Calculated properties

Q: What does r2SCAN give for LaMo2SbO9 (C2/c, no. 15)?
A: The elongation of the Wulff shape is 1.4, the flatness of the Wulff construction is 1.05, the relative area of the most exposed facet family in the Wulff construction is 31 %, the weighted surface energy of the Wulff shape is 0.43 J/m^2, the formation energy E_f of 5 nm NPs is -2.329 eV/atom and the sphericity of the equilibrium crystal shape is 0.88.

Q: What does r2SCAN give for a (0001)-oriented surface of Mg2Hg7 (P-3m1, no. 164)?
A: The ΔE_ads of undissociated H2O at the r²SCAN level is -0.20 eV.

Task: estimate the r²SCAN+rVV10 result for Pb5Bi2Se8 (P-3m1, no. 164).
Answer: mass density 7.98 g/cc, formation energy with respect to competing phases 4 meV/atom and cohesive energy 3.40 eV/atom

Q: What does HSE06 give for Cs2TaNiS4 (C2/c, no. 15)?
A: The computed bandgap energy is 2.58 eV.

Q: What does r2SCAN give for Lu3TaO7 (C222_1, no. 20)?
A: The mass density is 9.68 g/cc, the formation energy with respect to competing phases is 14 meV/atom and the cohesive energy is 7.37 eV/atom.

Q: What does r2SCAN give for the (10-14) surface of HfNbC2 (R-3m)?
A: The r²SCAN adsorption energy of N is 0.10 eV.

Task: estimate the r2SCAN result for Pr7Nb8VO32 (C2, no. 5) (remark: 4f moments left out; the magnetic order is undecided).
Answer: highest magnetic moment on any atom 1.55 μB and μ_0M_s 0.04 T

Task: estimate the r2SCAN result for Cd2SnO4 (Pbam).
Answer: electronic dielectric constant 4.73, lowest optical phonon frequency at Γ 77 cm-1 and ω_max(Γ) with LO–TO splitting 610 cm-1

Task: estimate the r2SCAN result for a (0001)-oriented surface of Zr5As2Te4 (R-3m, no. 166) (remark: on (0001), O next to Zr, H to Te).
Answer: final-state energy for H2O dissociation onto adjacent sites (r2SCAN) 1.00 eV

Q: What does r2SCAN give for La32ON31 (Pm-3m, no. 221) (no spin)?
A: The volume is 18.6 Å^3/atom.

Q: What does r2SCAN give for Mn6CoRu (Cmmm, no. 65)?
A: The highest magnetic moment on any atom is 3.64 μB, the μ_0M_s is 0.96 T, the absolute DOS spin polarization at E_F is 3 % and the energy of the lowest non-ferromagnetic order relative to the ferromagnetic state is -286 meV per magnetic atom.

Experimentally, MgTa2O6 (P42/mnm) has a band gap of 4.28 eV (absorption edge in optical transmission).
Task: estimate the HSE06 result for MgTa2O6 (P4_2/mnm, no. 136).
Answer: computed E_g^dir 4.50 eV, computed band gap with SOC 4.46 eV, mass density 7.82 g/cc and formation energy with respect to competing phases -37 meV/atom

Task: estimate the r²SCAN+rVV10 result for NiB4 (R-3m, no. 166).
Answer: ΔE_f -0.04 eV/atom

Task: estimate the r2SCAN result for ZrCu4Si2 (P4_2/mnm, no. 136).
Answer: volume 13.4 Å^3/atom

Q: What does PBEsol give for a (01-12)-oriented surface of Zr5Ga2C3 (R-3m, no. 166)?
A: The vacuum work function is 3.41 eV.

Q: What does r2SCAN give for the (010) surface of VO(AsO4) (P21/c)?
A: The ionization potential (IP) is 8.50 eV.

Task: estimate the r²SCAN+U, scaled to measurement result for Mg3ZnO4 (Pm-3m, no. 221).
Answer: Mn²⁺ emission energy (r2SCAN+U) 1.75 eV

Q: What does PBEsol give for a hydrogen interstitial (H_i) in orthorhombic PdSi?
A: The binding energy E_b of one inserted H atom is -1.12 eV, the V(host + one H atom) − V(host) is 4.7 Å³ and the Δμ_tot of the cell upon incorporation of a single H atom is 0.00 μB.

Q: What does r2SCAN give for CuAlSiO4 (I-4, no. 82) (no spin)?
A: The computed bandgap energy is 1.24 eV.

Task: estimate the r²SCAN+rVV10 result for a (010)-oriented surface of Ga7AlSe20 (Cm, no. 8) (remark: perhaps lowered by a distortion).
Answer: surface energy γ 0.47 J/m^2

Q: What does r²SCAN+rVV10 give for Cu2MnTe2 (F-43m, no. 216)?
A: The mass density is 6.78 g/cc, the formation energy with respect to competing phases is 33 meV/atom and the cohesive energy is 3.58 eV/atom.

Task: estimate the learned potential, on a structure that it relaxed and DFT didn't result for a (11-1)-oriented surface of Al2Ge2O7 (C2/c, no. 15).
Answer: E_ads of OH (MLIP energy and geometry, no DFT relaxation) 1.41 eV

Task: estimate the r2SCAN result for interstitial Be in YRuO3 (Pnma).
Answer: binding energy E_b of one inserted Be atom 0.46 eV, V(host + one Be atom) − V(host) 5.2 Å³ and Δμ_tot of the cell upon incorporation of a single Be atom 0.00 μB

Task: estimate the HSE06 result for Li2Ti3O7 (P21/m).
Answer: net magnetic moment μ 0.00 μ_B/atom

Task: estimate the the study of adsorption in HSE06 (starting from r²SCAN's structures) result for a (001)-oriented surface of Ba4Mo3O10 (I4/mmm, no. 139).
Answer: HSE06 adsorption energy of OH -0.46 eV

Task: estimate the RPBE result for a (20-1)-oriented surface of WAs2 (C2/m, no. 12).
Answer: RPBE ΔE_ads(*H) -0.08 eV

Q: What does RPBE give for a (110)-oriented surface of chalcopyrite MgGeAs2 (remark: on (110), C next to Mg, H to As)?
A: The RPBE activation energy for CH4 dissociation from the gas phase is 1.944 eV, the CH4 dissociation TS energy (RPBE) is 1.94 eV and the final-state energy E_FS for CH4 dissociation (adjacent fragments, RPBE) is 1.37 eV.

Q: What does r2SCAN give for the (110) surface of Zr4CoPd (P4/mcc) (no spin)?
A: The surface energy γ is 1.62 J/m^2.

Q: What does r2SCAN give for Ti6WRh5 (Cmmm, no. 65)?
A: The mass density is 9.18 g/cc, the formation energy with respect to competing phases is 9 meV/atom, the cohesive energy is 5.97 eV/atom and the density of states at the Fermi level is 0.93 per eV per atom.

Task: estimate the band alignment (HSE06, as a correction to r²SCAN+rVV10) result for a (310)-oriented surface of CuCdGaS3 (C222_1, no. 20) (against: water).
Answer: CBM energy above the H⁺/H₂ level at pH 7 (HSE06) 0.00 eV, OER driving force of photogenerated holes at pH 7 from HSE06 0.70 eV and min(HER margin, OER margin) at pH = 7 (HSE06, most stable surface) 0.00 eV

Q: What does r2SCAN give for a (011)-oriented surface of Gd11ScAl20O48 (F222, no. 22)?
A: The surface energy γ is 1.66 J/m^2.

Q: What does r2SCAN give for a (10-17)-oriented surface of Hf4N3 (R-3m, no. 166)?
A: The vacuum work function is 2.97 eV.